{"compound": "ordered W0.5Mo0.5N", "space_group": "Pmm2", "system": "+4.5% biaxial strain in the (010) plane", "method": "GGA-PBE", "volume per atom [A^3/atom]": 10.9}
{"compound": "Ti3PdSi4", "space_group": "Pmmm", "system": "at 16 GPa", "method": "GGA-PBE", "volume per atom [A^3/atom]": 13.2}
{"compound": "TaW", "space_group": "P2/m", "system": "+0.5% uniaxial strain along [100]", "method": "EAM (force field)", "volume per atom [A^3/atom]": 16.9}
{"compound": "YAl2Si2", "space_group": "P-3m1", "system": "+1.2% uniaxial strain along [1-100]", "method": "r²SCAN", "volume per atom [A^3/atom]": 20.1, "measured": "unstrained YAl2Si2 (P-3m1): volume 20.06 Å³/atom (diffraction)"}
{"compound": "CdZn2O3", "space_group": "Cm", "system": "+2.25% uniaxial strain along [100]", "method": "PBE+D3", "volume per atom [A^3/atom]": 13.6}
{"compound": "ordered WS1.75Se0.25", "space_group": "P3m1", "method": "SevenNet-l3i5+D3(BJ) (machine-learned potential)", "volume per atom [A^3/atom]": 17.7}
{"compound": "TlCrMn2O6", "space_group": "P21/c", "method": "PBE+U", "volume per atom [A^3/atom]": 12.4}
{"compound": "Ti2Se2STe", "space_group": "P3m1", "method": "PBE+D3(BJ)", "volume per atom [A^3/atom]": 21.5}
{"compound": "Ca3Fe2O5", "space_group": "Immm", "method": "PBE+U", "volume per atom [A^3/atom]": 13.1}
{"compound": "ordered Ta0.5Nb0.5C", "space_group": "P4/mmm", "system": "-1% biaxial strain in the (110) plane", "method": "PET-OMat-S (machine-learned potential)", "volume per atom [A^3/atom]": 11.2}
{"compound": "AlCu2InO4", "space_group": "P-3m1", "method": "GGA-PBEsol", "volume per atom [A^3/atom]": 11.8}
{"compound": "GdNbO4", "space_group": "C2/c", "method": "PBE+U", "volume per atom [A^3/atom]": 13.2}
{"compound": "In2Ga2SeTe3", "space_group": "Fmm2", "method": "MACE-MPA-0 (machine-learned potential)", "volume per atom [A^3/atom]": 30.5}
{"compound": "fcc Ti", "method": "GGA-PBE", "volume per atom [A^3/atom]": 17.4, "measured": "Ti (P63/mmc): volume 17.66 Å³/atom (diffraction)"}
{"compound": "InLiO", "space_group": "P4/mmm", "method": "LDA", "volume per atom [A^3/atom]": 12.7}
{"compound": "Al3PAs2", "space_group": "Cmc21", "system": "+3% uniaxial strain along [010]", "method": "GFN1-xTB (tight binding)", "volume per atom [A^3/atom]": 21.8}